Calculated properties

| compound | symmetry | system | functional | calculated lowest direct bandgap [eV] | measured |
|---|---|---|---|---|---|
| MgGeN2 | P3m1, trigonal | uniaxial strain ∥ [0001]: -3%, transverse dimensions constant | PBE0 | 2.275 | MgGeN2 (Pna21): band gap 4.28 eV (film, optical transmittance) |